BiZnSbO (P4/nmm) / DFT (r2SCAN) / density: 8.348 g/cm³ / mean distance to the nearest neighbour: 2.541 Å / lattice constant a: 4.083 Å / lattice constant c: 9.833 Å / mean distance from the Bi site to its 4 nearest neighbours: 2.368 Å
cubic PdTe (No. 225) / DFT (r2SCAN) / density: 8.991 g/cm³ / mean distance to the nearest neighbour: 2.785 Å / lattice constant a: 5.571 Å / shortest distance from Pd to another atom: 2.785 Å [experiment: PdTe (kotulskite, nickeline type, P63/mmc): density 9.18 g/cm³]
tetragonal AgGaTe₂ (No. 122) / DFT (r2SCAN) / density: 5.862 g/cm³ / mean distance to the nearest neighbour: 2.678 Å / lattice constant a: 6.356 Å / lattice constant c: 12.14 Å / mean distance from the Te site to its 4 nearest neighbours: 2.713 Å [experiment: density 6.05 g/cm³ (chalcopyrite, X-ray), a = 6.301, c = 11.96 Å (chalcopyrite, 298 K)]
Pd2InSn (Pmmm) / DFT (r2SCAN) / density: 10.04 g/cm³ / mean distance to the nearest neighbour: 2.800 Å / lattice constant a: 4.004 Å / lattice constant b: 8.528 Å / lattice constant c: 8.649 Å / mean distance from the In site to its 12 nearest neighbours: 3.006 Å
hexagonal CaAgAs (No. 187) / DFT (r2SCAN) / density: 5.473 g/cm³ / mean distance to the nearest neighbour: 2.779 Å / lattice constant a: 4.444 Å / lattice constant c: 11.86 Å / mean distance from the As site to its 3 nearest neighbours: 2.569 Å
monoclinic ordered Co₃Al₂.₅Ga₁.₅ (No. 6), Pm chemical order, 58% hetero-pairs / DFT (r2SCAN) / density: 6.529 g/cm³ / mean distance to the nearest neighbour: 2.406 Å / lattice constant a: 6.819 Å / lattice constant b: 3.995 Å / lattice constant c: 6.936 Å / β of the conventional cell: 110.1 °
Ca2Li4Zn3Ga (P-4m2) / DFT (r2SCAN) / density: 3.029 g/cm³ / mean distance to the nearest neighbour: 2.724 Å / lattice constant a: 4.245 Å / lattice constant c: 11.37 Å / mean distance from the Li site to its first shell of neighbours: 2.630 Å
AgPt7 (R-3m) / DFT (r2SCAN) / density: 19.72 g/cm³ / mean distance to the nearest neighbour: 2.783 Å / lattice constant a: 2.783 Å / lattice constant c: 55.50 Å / mean distance from the Pt site to its 12 nearest neighbours: 2.796 Å
rhombohedral In₆AlP₇ (No. 160) / DFT (r2SCAN) / density: 4.436 g/cm³ / mean distance to the nearest neighbour: 2.511 Å / lattice constant a: 4.131 Å / lattice constant c: 70.90 Å / mean distance from the P site to its 4 nearest neighbours: 2.531 Å
Hf4NiPd7Al4 (P-43m) / DFT (r2SCAN) / density: 10.56 g/cm³ / mean distance to the nearest neighbour: 2.724 Å / lattice constant a: 6.347 Å / mean distance from the Al site to its 14 nearest neighbours: 2.931 Å
cubic Mn₄Co₈SnPb₃ (No. 221), +0.8% strain applied along the [001] axis / DFT (PBEsol) / density: 11.09 g/cm³ / mean distance to the nearest neighbour: 2.572 Å / shortest distance from Co to its first shell of neighbours: 2.553 Å / longest distance from Co to its first shell of neighbours: 3.059 Å / mean transverse strain: -0.300 %
Al2NiCu2 (I4/mmm) / DFT (PBEsol) / density: 6.613 g/cm³ / mean distance to the nearest neighbour: 2.494 Å / lattice constant a: 2.942 Å / lattice constant c: 13.91 Å / mean distance from the Ni site to its 14 nearest neighbours: 2.666 Å
monoclinic ZrPd₃Ge₄ (No. 6) / DFT (r2SCAN) / density: 8.310 g/cm³ / mean distance to the nearest neighbour: 2.550 Å / lattice constant a: 5.965 Å / lattice constant b: 3.782 Å / lattice constant c: 6.210 Å / β of the conventional cell: 90.79 °
monoclinic AlB₅N₃P₃ (No. 8) / DFT (r2SCAN) / density: 3.181 g/cm³ / mean distance to the nearest neighbour: 1.701 Å / lattice constant a: 11.23 Å / lattice constant b: 2.865 Å / lattice constant c: 7.303 Å / β of the conventional cell: 106.3 °
trigonal CsMnVF₆ (No. 163) / DFT (r2SCAN) / density: 3.484 g/cm³ / mean distance to the nearest neighbour: 2.087 Å / lattice constant a: 5.517 Å / lattice constant c: 12.76 Å
hexagonal CeCo₂Al₃ (No. 191) / DFT (PBEsol) / density: 6.034 g/cm³ / mean distance to the nearest neighbour: 2.575 Å / lattice constant a: 5.212 Å / lattice constant c: 3.964 Å / mean distance from the Co site to its 6 nearest neighbours: 2.489 Å
orthorhombic Pd₄NiAuSn₂ (No. 47) / DFT (r2SCAN) / density: 12.02 g/cm³ / mean distance to the nearest neighbour: 2.785 Å / lattice constant a: 3.924 Å / lattice constant b: 4.015 Å / lattice constant c: 8.057 Å / mean distance from the Au site to its 12 nearest neighbours: 2.819 Å
orthorhombic ordered Ba₀.₅Ca₀.₅LiBi₂ (No. 74) / DFT (r2SCAN) / density: 6.968 g/cm³ / mean distance to the nearest neighbour: 3.032 Å / lattice constant a: 6.561 Å / lattice constant b: 6.728 Å / lattice constant c: 22.18 Å / mean distance from the Li site to its 8 nearest neighbours: 3.078 Å
cubic TaF₃Cl (No. 221) / DFT (r2SCAN) / density: 6.842 g/cm³ / mean distance to the nearest neighbour: 2.192 Å / lattice constant a: 4.048 Å / mean distance from the Ta site to its 6 nearest neighbours: 2.024 Å
rhombohedral Cd₂InBiO₆ (No. 146) / hybrid DFT (HSE06) / density: 8.057 g/cm³ / mean distance to the nearest neighbour: 2.130 Å / lattice constant a: 5.630 Å / lattice constant c: 14.52 Å / mean distance from the In site to its 6 nearest neighbours: 2.183 Å
hexagonal MgZnPb (No. 194) / DFT (r2SCAN) / density: 7.441 g/cm³ / mean distance to the nearest neighbour: 2.946 Å / lattice constant a: 4.957 Å / lattice constant c: 6.226 Å / mean distance from the Pb site to its 3 nearest neighbours: 2.862 Å
orthorhombic AlGaSSe₂ (No. 44) / hybrid DFT (HSE06) / density: 3.449 g/cm³ / mean distance to the nearest neighbour: 2.296 Å
tetragonal ordered Ta₀.₅Nb₀.₅W₀.₅Mo₀.₅ (No. 129) / DFT (r2SCAN) / density: 13.75 g/cm³ / mean distance to the nearest neighbour: 2.788 Å [experiment: Ta0.5Nb0.5W0.5Mo0.5 (bcc, Im-3m): density 13.7 g/cm³]
triclinic ordered LiAlSe₀.₅S₁.₅ (No. 1), P1 chemical order, 58% hetero-pairs / hybrid DFT (HSE06) / density: 2.478 g/cm³ / mean distance to the nearest neighbour: 2.259 Å / lattice constant a: 6.673 Å / lattice constant b: 6.722 Å / lattice constant c: 7.707 Å
cubic BaZrO₃ (No. 221), -3% (110) biaxial strain / DFT (r2SCAN) / density: 6.430 g/cm³ / mean distance to the nearest neighbour: 2.230 Å / shortest distance from Zr to its first shell of neighbours: 2.039 Å / longest distance from Zr to its first shell of neighbours: 2.094 Å / strain normal to the (110) plane: 2.078 % [experiment: unstrained BaZrO3 (perovskite type, Pm-3m): density 6.232 g/cm³ (X-ray cell volume)]
tetragonal Ti₄V₅ (No. 139) / DFT (r2SCAN) / density: 5.501 g/cm³ / mean distance to the nearest neighbour: 2.588 Å / lattice constant a: 9.400 Å / lattice constant c: 3.048 Å / mean distance from the Ti site to its 14 nearest neighbours: 2.894 Å
hexagonal Nb₂SB (No. 194) / DFT (PBEsol) / density: 6.888 g/cm³ / mean distance to the nearest neighbour: 2.330 Å / lattice constant a: 3.329 Å / lattice constant c: 11.49 Å / mean distance from the B site to its 6 nearest neighbours: 2.251 Å [experiment: a = 3.335, c = 11.55 Å (293 K, powder XRD)]
rhombohedral La₂GeCl₂ (No. 166) / r2SCAN+D3(BJ) / density: 4.578 g/cm³ / mean distance to the nearest neighbour: 2.974 Å / lattice constant a: 4.360 Å / lattice constant c: 27.85 Å / mean distance from the La site to its 6 nearest neighbours: 3.001 Å
monoclinic Ca₂CoZnO₆ (No. 12) / DFT (r2SCAN) / density: 4.622 g/cm³ / mean distance to the nearest neighbour: 1.953 Å / lattice constant a: 9.210 Å / lattice constant b: 5.276 Å / lattice constant c: 5.440 Å / β of the conventional cell: 125.2 °
tetragonal Li₂BaCrO₄ (No. 121) / hybrid DFT (HSE06) / density: 4.283 g/cm³ / mean distance to the nearest neighbour: 1.956 Å / lattice constant a: 5.386 Å / lattice constant c: 7.142 Å / mean distance from the Ba site to its 8 nearest neighbours: 2.750 Å
tetragonal Ag₂AlH₅ (No. 123) / DFT (r2SCAN) / density: 4.741 g/cm³ / mean distance to the nearest neighbour: 1.888 Å / lattice constant a: 5.254 Å / lattice constant c: 3.144 Å / mean distance from the Ag site to its 10 nearest neighbours: 2.473 Å
hexagonal InGaTe₃ (No. 169) / DFT (r2SCAN) / density: 5.461 g/cm³ / mean distance to the nearest neighbour: 2.658 Å / lattice constant a: 7.600 Å / lattice constant c: 20.69 Å / mean distance from the Te site to its 3 nearest neighbours: 2.816 Å